Computed values

GW (G0W0 from r2SCAN) gives 2H-ScCuO2 (P63/mmc, No. 194) a theoretical least direct gap of 3.95 eV, a theoretical band gap with spin-orbit coupling of 3.84 eV and a theoretical least direct gap with spin-orbit coupling of 3.93 eV. Experiment gives ScCuO2 (phase not stated) an optical gap of 3.3 eV. Experiment gives ScCuO2 (3-layer polytype, R-3m) an optical gap of 3.88 eV (powder, UV-vis absorption spectra).
r2SCAN + spin-orbit coupling gives CaRu2O6 (Pnma) an orbital moments (spins along c, Ru) of -0.013 μB and an orbital moments (spins along b, Ru) of -0.013 μB.
r2SCAN predicts that IrTiLa (P4/nmm, No. 129) has a field gradient Vzz (La) of 2.23 ×10²¹ V/m², a quadrupole coupling size (La) of 11.1 MHz and a highest NQR line (La) of 2.38 MHz.
r2SCAN predicts that Al3PtMg (Pnma, No. 62) has a field gradient Vzz (Pt) of -11.6 ×10²¹ V/m² and a field gradient's asymmetry (Pt) of 0.90.
r2SCAN+rVV10 with HSE06 band edges gives Ag3AsS3(11-20) (R3c) deposited on PbS(100) (Fm-3m) (remark: this method missed its lab check) a conduction offset (film less substrate) of 1.01 eV.
r2SCAN with HSE06 band edges predicts that Nb on Zr's site in Ca2Zr3O8 (C2/m) (site 4h at 0 0.26 0.5, in the growth that favours it most) has a formation energy with Fermi level in mid gap of -1.18 eV.
HSE06 + spin-orbit coupling predicts that HgAg2GeSe2S2 (Fmm2, No. 42) has a undoped Seebeck coefficient (a, 600 K) of -226 μV/K, a undoped Seebeck coefficient (a, 900 K) of -143 μV/K, a undoped Seebeck coefficient (b, 600 K) of -666 μV/K, a undoped Seebeck coefficient (b, 900 K) of -440 μV/K, a undoped Seebeck coefficient (c, 600 K) of -581 μV/K and a undoped Seebeck coefficient (c, 900 K) of -388 μV/K.
r2SCAN+rVV10 with HSE06 band edges predicts that a zirconium-on-molybdenum antisite defect in Mo2ZrO8 (C2/m, No. 12) (optimal growth conditions for forming the defect) has a formation energy with Fermi level at valence band top (charge +4) of -1.92 eV, a formation energy with Fermi level at valence band top (charge +3) of -0.52 eV and a formation energy with Fermi level at valence band top (charge +2) of 0.95 eV.
HSE06 gives As vacancy in zinc-blende GaAs (F-43m) a transition level above valence band (+1/0) of 0.84 eV, a transition level below conduction band (+1/0) of 0.51 eV, a transition level above valence band (0/-1) of 0.99 eV, a transition level below conduction band (0/-1) of 0.36 eV, a transition level above valence band (-1/-3) of 1.10 eV and a transition level below conduction band (-1/-3) of 0.25 eV.
HSE06 + spin-orbit coupling gives holes in LiBaP (P63/mmc) a highest power factor over relaxation time (with a coefficient of at least 100 microvolt per K, 600 K) of 22 ×10¹⁰ W/(m K² s).
r2SCAN with HSE06 band edges predicts that a tantalum dopant on a zirconium site in RbZr2P3O12 (R-3c, No. 167) (optimal growth conditions for forming the defect) has a formation energy with Fermi level at valence band top (charge 0) of 1.06 eV.
r2SCAN + spin-orbit coupling gives hole carriers in ZnCaGe (P63/mmc, No. 194) (remark: The undoped crystal's own electrons and holes change the coefficient by 10 μV/K or more up to 10²⁰ per cm³ at 300 K, up to 10²⁰ at 600 K and up to 10²⁰ at 900 K, and the second set's often at heavier doping and lower temperature too. Those values, of which some even have their sign reversed, hang on the overlap, and on giving electrons and holes the same relaxation time. r2SCAN can close a real gap. HSE06 gives these bands no gap) a Seebeck coefficient at 300 K (doping 1e+20 per cm³) of -6 μV/K.